DFT results

CdSiS₃ (space group R-3, rhombohedral) | PET-OMat-S+D3(BJ) (machine-learned potential) | C44: 5.51 GPa | Poisson's ratio (Hill): 0.389
CdHg₂SnTe₄ (space group I-4, tetragonal) | rev-vdW-DF2 (remark: without LO-TO splitting) | highest optical phonon frequency at Γ: 131 cm-1
RbKBr₂F₂ (space group Cmcm, orthorhombic) | r2SCAN+D3(BJ)-ATM | E_f: -2.07 eV/atom
HfIn2Pt2 (space group C2/m) | HSE06 | calculated energy band gap: 0.00 eV
ScYAlN3 (space group P-3m1), on the lattice of ScInAlN3 | PBEsol (remark: doubtful: the gap is so narrow that the bands may be crossed or inverted) | calculated min. direct gap: 0.836 eV
Sc₂RuAg₂ (space group I4/mmm, tetragonal) | PBEsol | a: 3.298 angstrom | c-axis lattice parameter: 15.82 angstrom | D_calc: 7.851 g cm⁻³ | mean nearest-neighbor separation: 2.783 angstrom | mean interatomic distance between ruthenium and its 8 nearest neighbouring atoms: 2.770 angstrom
Sc₅InN₆ (space group P2/m, monoclinic) | PET-MAD-S 1.6 (machine-learned potential) | volume: 11.5 Å3/atom
VCu₃ (space group Pm-3m, cubic), at the lattice parameters of VIr₃ | r2SCAN+SOC | mean density of states in a window of roughly ±0.2 eV centred on EF: 0.553 states/eV per atom | highest spin magnetic moment among all atomic sites: 2.450 μB | magnitude of the largest atomic orbital magnetic moment: 0.015 μB
In₅NP₃As (space group R3m, rhombohedral) | PBEsol | C44: 26.16 GPa | Poisson's ratio (Hill): 0.317 | theoretical Vickers hardness (Hv, empirical model): 4.356 GPa | polycrystalline longitudinal sound velocity: 4.519 km/s | transverse elastic wave velocity in the polycrystal: 2.341 km/s | Debye temperature ΘD from the average sound velocity: 271.0 K
Ge₄SSeTe₂ (space group R3m, rhombohedral), at a pressure of 6 GPa | LDA | calculated min. direct gap: 0.284 eV
La₃YSc₄Sb₄ (space group I4mm, tetragonal), +5.4% [001]/[100] shear strain | MVS | mean density of states in a window of roughly ±0.4 eV centred on EF: 0.883 states/eV per atom
orthorhombic nickel germanide, (010) plane strained biaxially by +0.8% | r²SCAN | a: 5.325 angstrom | cell length b: 3.427 angstrom | c-axis lattice parameter: 5.857 angstrom | D_calc: 8.161 g cm⁻³ | mean nearest-neighbor separation: 2.329 angstrom | shortest center-to-vertex distance in the Ge coordination polyhedron: 2.329 angstrom [expt.: NiGe (Pnma): a = 5.381, b = 3.428, c = 5.811 Å (diffraction, on the paper's own axes)]
carbon (space group R-3m, rhombohedral), [0001] axis strained uniaxially by +1.2% | r2SCAN+rVV10 | volume: 9.0 Å3/atom [expt.: unstrained C (Fd-3m): volume 5.67 Å³/atom (diffraction)]
Pd₂AgAl (space group P4/mmm, tetragonal) | HSE06 | lowest zone-center optical phonon frequency (negative if imaginary): 101.3 cm-1
ScPdGaAl₄ (space group P4/mmm, tetragonal) | LDA | mean density of states in a window of roughly ±0.2 eV centred on EF: 0.310 states/eV per atom
Lu2Ru3Pt (space group R-3m), on the lattice of La2Ru3Pt | SevenNet-0 (machine-learned potential) | lowest zone-center optical phonon frequency (negative if imaginary): -66.76 cm-1
LiSrAs (space group P4/nmm, tetragonal), at the lattice parameters of LiSrP | HSE06 | calculated energy band gap: 1.31 eV
KAg2PSe4 (space group I-42m) | HSE06 | E_f: -0.49 eV/atom
ScIn2Te2S2 (space group Cm) | HSE06 | volume: 27.4 Å3/atom
ZnAl₂HfO₆ (space group R3, rhombohedral) | MACE-MPA-0 (machine-learned potential) | arithmetic mean of the Voigt and Reuss shear moduli: 81.57 GPa | E_Hill: 211.2 GPa | C11: 335.2 GPa | C12: 153.8 GPa | C13: 87.12 GPa | C33: 249.7 GPa
SnCd₄Se₅ (space group I-4, tetragonal) | r²SCAN | lowest zone-center optical phonon frequency (negative if imaginary): 36.95 cm-1
Ti4Ni4In2BiSb (space group I-4), -1% biaxial strain in the (001) plane | HSEsol (remark: without LO-TO splitting) | highest optical phonon frequency at Γ: 285 cm-1
ordered Na₀.₅Li₀.₅O (space group P-6m2, hexagonal) | OFR2 | calculated energy band gap: 1.67 eV
LaCaAuAg (space group F-43m) | HSE06 | mean density of states in a window of roughly ±0.2 eV centred on EF: 0.705 states/eV per atom | average vF: 5.195 10⁵ m/s | arithmetic mean of the Voigt and Reuss shear moduli: 21.74 GPa | E_Hill: 57.37 GPa | C11: 79.62 GPa | C12: 39.70 GPa
BeZnSe₂ (space group I-42d, tetragonal), at the lattice parameters of BeCdSe₂ | DD-RSH-CAM | calculated min. direct gap: 3.366 eV
HfZrPt4Ni2 (space group I4/mmm) | r²SCAN | E_f: -0.94 eV/atom
GeSi7C2 (space group R3m), at 6 GPa | SG4 | mean density of states in a window of roughly ±0.2 eV centred on EF: 0.187 states/eV per atom
KTl₂InBr₄ (space group P2/m, monoclinic), (100) plane strained biaxially by -2.4% | MVS | calculated energy band gap: 1.79 eV
AgHg₂InSe₃S (space group Cm, monoclinic) | PBEsol+D3(BJ) (remark: doubtful: it includes the strain energy of another functional's geometry) | mixing energy relative to AgHg₂InS₄ and AgHg₂InSe₄ in the Cm structure: 8.170 meV atom⁻¹
Cu₂GaFeTe₄ (space group I-4, tetragonal) | r²SCAN | E_f: -0.20 eV/atom
AlGa₂P₂Sb (space group Cm, monoclinic), (100) plane strained biaxially by -1% | PBEsol | lowest zone-center optical phonon frequency (negative if imaginary): 68.06 cm-1
gallium nitride, +3% (11-20) biaxial strain, out-of-plane dimension fixed | AM05 | elastic strain energy: 26.21 meV atom⁻¹ | ⟨σ∥⟩ (tension positive): 11.97 GPa